Simulation summary

r2SCAN run on ferrous selenate (FeSeO4) (Pmn21) (remark: not the ground state) finished: a-axis lattice constant = 6.057 Å, unit cell dimension b = 4.944 Å, c lattice constant = 4.803 Å
HSE06 run on CdZn5S6 (cadmium zinc sulfide) (Cm), neutral vacancy on the Zn sublattice (site 4 of 5), 24-atom supercell finished: computed largest spacing between adjacent energy levels near the Fermi level = 2.385 eV, computed gap between the highest occupied and lowest unoccupied levels = 0.000 eV, net magnetic moment of the simulation cell (spin only) = 1.999 μB, largest local magnetic moment (spin contribution) = 0.339 μB
SCAN run on ilmenite-type MgGeO3 (R-3), (10-11) surface, 8.2 Å film finished: computed VBM–CBM gap = 3.02 eV [observed: bulk MgGeO3 (Pbca): optical gap 5.68 eV (polycrystal, 295 K, diffuse reflectance)]
r2SCAN run on TaSe4 (tantalum selenide) (P4/mcc) finished: formation energy per atom = -0.55 eV atom⁻¹
HISS run on MnHfF6 (manganese hafnium fluoride) (R-3) finished: net magnetic moment μ = 0.62 μB per atom
r2SCAN run on Cs5Br3I2 (C2/m), neutral I self-interstitial, 30-atom supercell finished: maximum atomic displacement in the host lattice = 0.739 Å
r2SCAN+SOC run on ScZnSn intermetallic (Pnma), neutral Zn on the Sn site, 24-atom supercell finished: DOS within ~0.4 eV of EF = 0.508 states/eV per atom
HSE06 run on MnTeMoO6, S incorporated on the O sublattice (3-fold site) in a sheet, on 1 of 24 sublattice sites (remark: not the ground state) finished: computed largest spacing between adjacent energy levels near the Fermi level = 2.171 eV, computed gap between the highest occupied and lowest unoccupied levels = 2.171 eV, net magnetic moment of the simulation cell (spin only) = 20 μB, largest local magnetic moment (spin contribution) = 4.391 μB
HSEsol run on Sc2InN3 (scandium indium nitride) (Pmmn), (010) surface plane, film thickness 6.8 Å finished: computed direct gap Eg,dir = 2.546 eV
PBEsol run on CoCu7 intermetallic (P4/mmm), Zn incorporated on the Co sublattice, on 1 of 4 sublattice sites finished: a-axis lattice constant = 3.568 Å, c lattice constant = 7.087 Å, ⟨dNN⟩ (dopant site, 12-fold coordination) = 2.533 Å, volumetric strain based on volume per atom = 0.611 %
PBEsol run on FeCo3Si4 (iron cobalt silicide) (R3), neutral Si on the Fe site, 32-atom supercell finished: DOS within ~0.4 eV of EF = 0.370 states/eV per atom, net magnetic moment of the simulation cell (spin only) = 0.000 μB, largest local magnetic moment (spin contribution) = 0.000 μB
r2SCAN run on Sr2Pd6BSi (R-3m), La incorporated on the Sr sublattice, on 1 of 8 sublattice sites finished: DOS within ~0.4 eV of EF = 0.396 states/eV per atom
HISS run on Fe3Co2Ni intermetallic (P3m1) (remark: not the ground state) finished: net magnetic moment μ = 2.30 μB per atom
r2SCAN run on Zr2Nb5C3 (zirconium niobium carbide) (R-3m) finished: DOS within ~0.4 eV of EF = 0.717 states/eV per atom
r2SCAN run on NiCu2Al intermetallic (Cm) finished: a-axis lattice constant = 4.545 Å, unit cell dimension b = 2.624 Å, c lattice constant = 8.153 Å
PET-OMat-S (machine-learned potential) run on Cu2GeS2Te (Imm2), (100) surface, 3.9 Å film finished: surface energy = 0.25 J/m²
PBEsol run on Ta4WMo5 intermetallic (P4/mmm), (110) surface plane, film thickness 9.0 Å (remark: doubtful) finished: DOS within ~0.2 eV of EF = 0.716 states/eV per atom
rev-vdW-DF2 run on WRh6Sn (P4/mmm) finished: DOS within ~0.4 eV of EF = 0.695 states/eV per atom
LDA run on Ti3AuC (titanium gold carbide) (Pm-3m) finished: DOS within ~0.4 eV of EF = 0.733 states/eV per atom
r2SCAN run on Sr2Au2Sb (Immm), (100) surface, 11.4 Å film finished: work function = 3.10 eV
r2SCAN run on Mn5Si3-type Zr5Si3, Pb incorporated on the Si sublattice, 5.56% Pb substitution finished: DOS within ~0.4 eV of EF = 0.487 states/eV per atom
LDA run on LaIr2Ge2 (lanthanum iridium germanide) (P4/nmm) finished: DOS within ~0.4 eV of EF = 0.540 states/eV per atom
r2SCAN run on PtPd6Ag2 (C2/m), (100) surface, 4.1 Å film finished: nearest-neighbor distance averaged over all atoms = 2.697 Å, distance between the top and bottom atomic planes of the slab = 2.807 Å, shortest interatomic distance = 2.602 Å
PBEsol run on TiCu6Al (Pmm2) finished: DOS within ~0.4 eV of EF = 0.467 states/eV per atom
optB88-vdW run on La3Ir2 intermetallic (R-3), Ba incorporated on the La sublattice (14-fold site), on 1 of 18 sublattice sites finished: DOS within ~0.4 eV of EF = 0.772 states/eV per atom
r2SCAN+SOC run on YPt2GaGe (yttrium platinum gallium germanide) (P4/nmm), (100) surface plane, film thickness 8.3 Å (remark: doubtful) finished: DOS within ~0.2 eV of EF = 0.437 states/eV per atom
LDA run on Hf2SSe3 (P2/m), sheet, 2 layers finished: EA = 5.39 eV
DD-r2SCANH run on BaHAt (P4/nmm), neutral vacancy on the H sublattice, 24-atom supercell finished: computed largest spacing between adjacent energy levels near the Fermi level = 2.136 eV, computed gap between the highest occupied and lowest unoccupied levels = 1.947 eV, net magnetic moment of the simulation cell (spin only) = 1 μB, largest local magnetic moment (spin contribution) = 0.025 μB
HSE06 run on Ge4SeSTe2, nanosheet (remark: doubtful: it includes the strain energy of another functional's geometry) finished: mixing enthalpy ΔH_mix with respect to Ge2SeTe and Ge2STe in the same 2D structure = -0.069 meV per atom
r2SCAN run on Ti2W3 intermetallic (R-3m), (0001) surface plane, film thickness 13.7 Å finished: nearest-neighbor distance averaged over all atoms = 2.650 Å, distance between the top and bottom atomic planes of the slab = 12.50 Å, shortest interatomic distance = 2.570 Å
HSE06 run on Ba2PtSi (R3m), (11-20) surface, 8.6 Å film (remark: doubtful: it includes the strain energy of another functional's geometry) finished: surface energy = 0.53 J/m²
r2SCAN run on CoNi4Cu5 intermetallic (C2/m), (100) surface plane, film thickness 6.2 Å finished: nearest-neighbor distance averaged over all atoms = 2.398 Å, distance between the top and bottom atomic planes of the slab = 4.898 Å, shortest interatomic distance = 2.325 Å